When SiO2 (#9) is calculated with DFT-r2SCAN, the theoretical minimum direct band gap is 6.347 eV. Measurements on SiO2 (P42/mnm) find an optical gap of 8.75 eV (single crystal, 290 K, optical absorption threshold). When RuScNaH6 (#216) (with the lattice vectors of NaYRuH6) is calculated with DFT-HSE06, the theoretical minimum direct band gap is 3.666 eV. We ran WC on Ca2SbBr (#166) (with the lattice vectors of Sr2SbBr) and found that its theoretical minimum direct band gap is 1.147 eV. When perovskite InBiO3 (#33) (+1.5% equibiaxial strain in (010), other strain components zero) is calculated with DFT-HSE06, the theoretical minimum direct band gap is 4.321 eV. We ran DFT-HSE06 on Rb2SeO2F4 (#139) and found that its theoretical minimum direct band gap is 5.380 eV, its Hill shear modulus is 7.63 GPa, its aggregate Young's modulus Y (VRH) is 19.98 GPa, its Poisson's ratio from the Hill-averaged bulk and shear moduli is 0.309, its longitudinal wave speed c_L in a polycrystal is 2.765 km s⁻¹ and its isotropic aggregate V_S is 1.453 km s⁻¹. We ran PBE0 on GeSi2 (#119) (+2.4% uniaxial deformation along [001], cell otherwise fixed) and found that its theoretical minimum direct band gap is 1.994 eV. We ran DFT-HSE06 on Ca2KRbP2 (#99) (with the lattice vectors of RbKCa2As2) and found that its theoretical minimum direct band gap is 2.228 eV. We ran GW (G0W0 from r²SCAN) on tetragonal PtS and found that its theoretical minimum direct band gap is 1.518 eV. In experiments on PtS (P42/mmc), the optical gap is 0.8 eV (298 K). When h-ScN (P63/mmc) is calculated with GLLB-SC, the theoretical minimum direct band gap is 2.567 eV. When ScN (rock-salt, Fm-3m) is measured, the smallest direct gap is 2.1 eV. We ran DFT-PBEsol on ordered Mg0.25Zn0.75O (#160) and found that its theoretical minimum direct band gap is 1.010 eV. In the lab, Mg0.25Zn0.75O (alloy, P63mc) shows a band gap of 3.83 eV (film, optical absorption). When ordered Mg0.5Zn0.5Te (#160) (+1.5% isotropic strain within the (0001) plane) is calculated with DFT-HSE06, the theoretical minimum direct band gap is 2.103 eV. We ran DFT-PBEsol on LaBaS2F (#129) (+1% isotropic strain within the (100) plane) and found that its theoretical minimum direct band gap is 0.333 eV. We ran DFT-r2SCAN on HfZnN2 (#141) and found that its theoretical minimum direct band gap is 2.246 eV. When Al6P5As (#21) (at 1 gigapascals) is calculated with WC, the theoretical minimum direct band gap is 1.387 eV. We ran DFT-HSE06 on AlB2P3 (#156) and found that its theoretical minimum direct band gap is 2.197 eV. When Ga2Li2SSe3 (#5) is calculated with HSEsol, the theoretical minimum direct band gap is 3.401 eV and the hole effective mass (harmonic mean over directions) is 0.480 m_0. When AlGa2PAs2 (#8) is calculated with DFT (LDA), the theoretical minimum direct band gap is 1.294 eV. We ran GLLB-SC on HfZrSi2O8 (I-4) (+2.4% biaxial strain in the (001) plane) and found that its theoretical minimum direct band gap is 7.423 eV. We ran r²SCAN+rVV10 on AlIn2Y2N5 (#166) and found that its theoretical minimum direct band gap is 2.083 eV. When MgCd5Se4Te2 (P31m) is calculated with rev-vdW-DF2+U, the theoretical minimum direct band gap is 0.583 eV. When ZnMgGeS4 (#82) (+1.2% [110] uniaxial strain) is calculated with DFT-PBEsol, the theoretical minimum direct band gap is 2.284 eV. We ran DFT-HSE06 on Ga4InP3As2 (#160) (+0.5% [11-20] uniaxial strain) and found that its theoretical minimum direct band gap is 1.565 eV, its energy relative to the unstrained structure is 0.214 meV per atom and its uniaxial normal stress (compression negative) is 0.609 GPa. We ran optB88-vdW on Cd5S2Se3 (R3m) and found that its theoretical minimum direct band gap is 0.467 eV. We ran DFT-PBEsol on Zn2PN3 (Cmc21) (-1% uniaxial strain along [100]) and found that its theoretical minimum direct band gap is 3.326 eV.